First-principles data

| compound | space group | system | theory | remark | result | measured |
|---|---|---|---|---|---|---|
| MoTiN2 | P-3m1, No. 164 | in the unit cell of ZrMoN2 | PBE | - | ⟨vF⟩ 3.172 10⁵ m/s | - |
| Zr2SrBaO6 | Pmm2, No. 25 | (001) in-plane biaxial strain of -0.75% | PBEsol | doubtful | hole effective mass (harmonic mean over directions) 1.276 m_e | - |
| delta′-NbN | - | (10-10) in-plane biaxial strain of -2% | PET-OMAD-S (machine-learned potential) | without LO-TO splitting | ω_max(Γ) 686 cm⁻¹ | - |
| Nb2S5 | C2/m, No. 12 | - | PBE | - | a 9.837 Å; lattice parameter b 8.314 Å; lattice constant c 6.746 Å; density ρ 2.651 g/cm3; average nearest-neighbor distance 2.303 Å; conventional unit-cell parameter β 128.2 ° | - |
| CrNaO2 | C2/m, No. 12 | (001) in-plane biaxial strain of +1.5% | PBEsol | - | first-shell Na bond distance (max.) 2.358 Å; εzz (z normal to the (001) plane) -0.908 % | - |
| Ba2SrTi3O9 | Pm | +2.4% biaxial strain in the (001) plane | PBEsol | doubtful | hole effective mass (harmonic mean over directions) 1.198 m_e | - |
| Ni2PdCo3 | P3m1, No. 156 | - | PBEsol | - | a 2.529 Å; lattice constant c 12.20 Å; density ρ 9.850 g/cm3; average nearest-neighbor distance 2.440 Å | - |
| Fe5Co2Pt2Pd | P4/mmm | - | PET-OMat-S (machine-learned potential) | - | wavenumber of the lowest-lying optical phonon at the Brillouin zone centre (negative if imaginary) 48.78 cm⁻¹ | - |
| hcp Ti | - | - | r2SCAN | - | wavenumber of the lowest-lying optical phonon at the Brillouin zone centre (negative if imaginary) 147.8 cm⁻¹ | - |
| AlSi2O6 | C222, No. 21 | (001) in-plane biaxial strain of -2% | MACE-MPA-0 (machine-learned potential) | - | E(ε) − E(0) 2.453 meV/atom; avg. in-plane stress (+ = tension) -1.239 GPa | - |
| 2H-Si0.5Ge0.5 | - | - | SevenNet-l3i5 (machine-learned potential) | - | V/N 22 Å3/atom | - |
| C11b AlCr2 | - | - | CHGNet 0.3.0 (machine-learned potential) | - | wavenumber of the lowest-lying optical phonon at the Brillouin zone centre (negative if imaginary) 174.6 cm⁻¹ | - |
| ZrHfGe2O8 | I-4, No. 82 | (001) in-plane biaxial strain of +1.6% | revTPSS | doubtful | hole effective mass (harmonic mean over directions) 1.173 m_e | - |
| W5Ti2 | Fmmm, No. 69 | uniaxial [100] strain of +1% | PBE | - | DOS near EF (about ±0.2 eV) 0.845 states/eV per atom | - |
| LaSbFe2O6 | R3, No. 146 | - | PBEsol | doubtful: it includes the strain energy of another functional's geometry | E_form -1.9 eV atom⁻¹ | - |
| ordered Cd0.5Zn0.5O | P-4m2, No. 115 | uniaxial [100] strain of +0.75% | PBE | - | lattice constant c 4.924 Å; density ρ 6.008 g/cm3; average nearest-neighbor distance 2.066 Å; shortest bond length from Cd to its first coordination sphere 2.216 Å; first-shell Cd bond distance (max.) 2.217 Å; average strain perpendicular to the loading direction -0.328 % | - |
| Hf3TiNb2N6 | P-3m1 | +1.5% biaxial strain in the (0001) plane, other dimensions held | r2SCAN | - | DOS near EF (about ±0.4 eV) 0.362 states/eV per atom; E(ε) − E(0) 9.696 meV/atom; avg. in-plane stress (+ = tension) 9.487 GPa | - |
| Y2InN3 | Immm | - | SevenNet-0+D3(BJ) (machine-learned potential) | without LO-TO splitting | ω_max(Γ) 474 cm⁻¹ | - |
| ordered Ta0.5Nb0.5C | Cm, No. 8 | uniaxial [001] strain of -1% | r2SCAN | - | calculated energy band gap 0.0 eV | - |
| SnAg | R-3m, No. 166 | - | LDA | - | E_form 0.1 eV atom⁻¹ | - |
| CeO | Fm-3m | -0.5% biaxial strain in the (111) plane | PBEsol | - | ⟨vF⟩ 1.968 10⁵ m/s; E(ε) − E(0) 0.727 meV/atom; avg. in-plane stress (+ = tension) -1.254 GPa | - |
| GaS | - | sheet | PBE+D3 | - | hole effective mass (harmonic mean over directions) 2.664 m_e | - |
| Ge | P6_3/mmc, No. 194 | - | PBE | - | V/N 19 Å3/atom | Ge (Fd-3m): volume = 22.64 Å³/atom (298 K, diffraction) |
| ordered AlP0.25As0.75 | Pmm2, No. 25 | - | revPBE | - | calculated energy band gap 1.4 eV | - |
| Sc2F3Br3 | R3, No. 146 | - | vdW-DF-cx | - | effective mass of electrons 2.60 m_e | - |
| GeSn2N4 | P2_1/m, No. 11 | - | r2SCAN | - | shortest bond length from N to its first coordination sphere 1.830 Å; first-shell N bond distance (max.) 2.058 Å | - |
| ordered Ge0.75Si0.25 | P3m1, No. 156 | (0001) in-plane biaxial strain of +1.2% | PBEsol | - | V/N 23 Å3/atom | - |
| Cs2PNO6 | Pm | -2% biaxial strain in the (100) plane | PBEsol | - | E(ε) − E(0) 0.757 meV/atom; avg. in-plane stress (+ = tension) -0.228 GPa | - |
| AgCuIn4 | I422 | - | PBEsol | doubtful: it includes the strain energy of another functional's geometry | E_form 0.0 eV atom⁻¹ | - |
| NbLi4O4 | I4/m, No. 87 | - | MACE-MPA-0 (machine-learned potential) | - | V/N 11 Å3/atom | - |
| Al5PtW2 | P4/mmm, No. 123 | - | AM05 | - | DOS near EF (about ±0.2 eV) 0.527 states/eV per atom | - |
| InAgAu3 | P3m1, No. 156 | (0001) in-plane biaxial strain of +2% | LDA | - | εzz (z normal to the (0001) plane) -1.684 % | - |